| compound | symmetry | case | theory | remark | WF [eV] | experiment |
|---|---|---|---|---|---|---|
| Zn5NiTi2 | I4/mmm, #139 | (100) face, 7.7 Å film | DFT-r2SCAN | doubtful | 4.0 | - |
| Ga3CoLa3Ge2 | P-62m, #189 | (10-10) face, 12.4 Å film | DFT-PBEsol | - | 2.8 | - |
| MnO2 | - | (001) film, about 10 Å thick, with Se for the outermost O | HSEsol | doubtful: this k-mesh is coarse for a metal | 5.8 | - |
| Al4Ru5Cr | P4/mmm, #123 | (110) face, 4.2 Å film | DFT-PBEsol | - | 4.8 | - |
| TaRh | Pmma | (001) surface, 14.3 Å film | DFT-r2SCAN | - | 4.5 | - |
| Al3PtRu4Ti2 | R3m, #160 | (11-20) face, 6.4 Å film | DFT-r2SCAN | - | 4.7 | - |
| Ni2Co2Ru | C2/m, #12 | (001) face, 10.6 Å film | DFT-PBEsol | - | 4.3 | - |
| In6Co4Ca | I-42m, #121 | (001) face, 14.3 Å film | DFT-PBEsol | - | 4.3 | - |
| BiSnAg | I4mm, #107 | (100) face, 6.7 Å film | OFR2 | - | 4.0 | - |
| Ga2Ca2Sr | I4/mmm, #139 | (100) face, 14.5 Å film | r2SCAN+SOC | - | 2.7 | - |
| W2O3I4 | C2/m | sheet, 2 layers | DFT-r2SCAN | - | 4.8 | - |
| NbYN2 | Pnma, #62 | (010) face, 8.1 Å film | vdW-DF3-opt1 | - | 3.6 | - |
| Pd4Sc3Mg2 | - | slab model of the (0001) surface, about 9 Å thick (on the ordered crystal's own axes), with Hf for the outermost Sc | SOGGA | - | 3.0 | - |
| CoCr3Te8 | C2/m, #12 | two-dimensional (2D) nanosheet, 1 layer | rVV10 | - | 5.2 | - |
| GaZn4Ca5 | P4/mmm, #123 | (101) face, 7.1 Å film | DFT-HSE06 | - | 3.1 | - |
| Pd2Mo | R-3m, #166 | (11-20) face, 11.0 Å film | DFT-r2SCAN | - | 4.5 | - |
| Y2C (yttrium hypocarbide) | P-3m1, #164 | (11-20) face, 8.9 Å film | r2SCAN+SOC | - | 2.9 | Y2C (R-3m): work function 2.9 eV (polycrystal, photoelectron spectroscopy) |
| Bi2Sb2Te3 | R-3m, #166 | (11-20) face, 10.9 Å film | DFT-HSE06 | - | 4.5 | - |
| Nb2TiMoC4 | I-4m2 | (100) surface, 6.6 Å film | r2SCAN+D3(BJ)-ATM | - | 3.7 | - |
| TiPt5 | Cmmm | (100) surface, 9.7 Å film | DFT-r2SCAN | - | 5.2 | - |
| NbZr4N4 | I4/m, #87 | (100) face, 10.6 Å film | HSEsol | - | 2.4 | - |
| RuH | Fm-3m | (001) surface, 11.9 Å film | DFT-r2SCAN | - | 5.1 | - |
| AuScCaTe3 | P21/m, #11 | (100) face, 7.8 Å film | DFT-PBEsol | doubtful | 4.5 | - |
| Ag3Cu | - | (0001) film, about 9 Å thick | DFT-PBEsol | - | 4.7 | - |
| GaMn3Hf2 | P63/mmc, #194 | (10-10) face, 12.7 Å film | DFT-r2SCAN | - | 4.2 | - |
| Pt3Co | R-3m, #166 | (11-20) face, 8.2 Å film | optB88-vdW | - | 5.2 | - |
| InTi4MgN2 | P-6m2, #187 | (11-20) face, 6.1 Å film | DFT-PBEsol | - | 3.4 | - |
| Pt4BaSi4 | I4/m, #87 | (100) face, 4.2 Å film | r2SCAN+SOC | - | 4.5 | - |
| In3Zn2 | - | slab model of the (100) surface, about 11 Å thick | DFT-r2SCAN | - | 4.2 | - |
| SnPbS2 | C2/m, #12 | (010) face, 10.3 Å film | DFT (LDA) | - | 4.4 | Sn0.5Pb0.5S (alloy, orthorhombic layered (SnS type), Pnma): work function 4.2 eV (film, (100) face, UPS) |
| Sn4RhLa2 | Amm2, #38 | (010) face, 11.5 Å film | vdW-DF3-opt1 | - | 3.9 | - |
| Sb2STe2 | - | Te-site As (AsTe) (site 1 of 4) in a sheet, 1 in 8 | PBEsol+D3(BJ) | doubtful | 5.3 | - |